La6YBiO12 (R-3) by evGW0 => calculated energy band gap 4.98 eV
(H3O)Ti2O3(HF)F3·2H2O (P21) by G0W0 from r2SCAN => calculated G₀W₀ quasiparticle band gap 4.17 eV
TaAlB4 (P6/mmm), neutral vacancy on the Al sublattice (VAl) by DFT-r2SCAN => change in net magnetic moment per vacancy 0.00 μB
Na3AuO2 (P42/mnm) by DFT-r2SCAN => volume per atom 17.7 Å3/atom [measured: volume 17.97 Å³/atom (diffraction)]
GdGaO3 (Pnma) by DFT-r2SCAN => volume per atom 11.2 Å3/atom
TiTa8N (P4/nmm) by DFT-r2SCAN => rigidity modulus 72 GPa, modulus of elasticity 195 GPa
AcTiO3 (Pm-3m) by DFT-r2SCAN => volume per atom 12.7 Å3/atom
CaSi2O5 (P21/c) by r2SCAN+rVV10 => bulk modulus K 83 GPa [measured: CaSi2O5 (titanite structure, A2/a, C2/c): bulk modulus 178.2 GPa (isothermal, high-pressure phase, K' fixed at 4, high-pressure X-ray diffraction)]
Pd2Cu9Au2Zn3Sb2 (I4/mmm) by DFT-r2SCAN => formation enthalpy -0.12 eV per atom
La4FeCo3Si4 (P-42m) by DFT-r2SCAN => total magnetic moment per atom 0.04 μB/atom
β-alumina-type KGa11O17 by DFT-HSE06 => calculated smallest valence-to-conduction band separation at the same k-point 4.37 eV
ZnGaAl2SiN5(10-4) (P21) by DFT-r2SCAN => γ_surf 2.16 J/m^2
YHf2ZrN4 (R-3m) by DFT-r2SCAN => formation enthalpy -1.95 eV per atom
SeS (R-3) by G0W0 from r2SCAN (with r2SCAN's spin-orbit coupling added) => calculated lowest direct G₀W₀ quasiparticle gap including SOC 2.98 eV, calculated energy of the minimum direct gap above E_g in G₀W₀ with SO coupling 0.00 eV
Pd3B(11-1) (P21/c) by DFT-r2SCAN => vacuum work function 4.62 eV
GaAl2N3 (Cmc21) by DFT-HSE06 => calculated energy band gap 4.78 eV [measured: GaAl2N3 (alloy, P63mc): band gap 4.87 eV (film, optical transmittance and reflectance)]
RbSrAu3 (Cmcm) by DFT-r2SCAN => total magnetic moment per atom 0.00 μB/atom
Sb2O5 (Pnma) by DFT-r2SCAN => rigidity modulus 80 GPa, modulus of elasticity 203 GPa
Ag2ZnGeTe4 (I-4) by HSE06+D3 => total magnetic moment per atom 0.00 μB/atom
ZnAl2SnP4 (I-4) by DFT-r2SCAN => density 3.49 g/cm3, energy relative to the most stable decomposition products 2 meV per atom, cohesive energy 3.69 eV per atom
Y2PtTe2 (Pn-3m) by r2SCAN+rVV10 => formation enthalpy -1.23 eV per atom
PrN2 (C2/c) by DFT-r2SCAN => volume per atom 14.5 Å3/atom
BaAcS2 (R-3m) by DFT-r2SCAN => volume per atom 30.4 Å3/atom
CsSrRu4As4(010) (Cmmm) by DFT-r2SCAN => γ_surf 0.45 J/m^2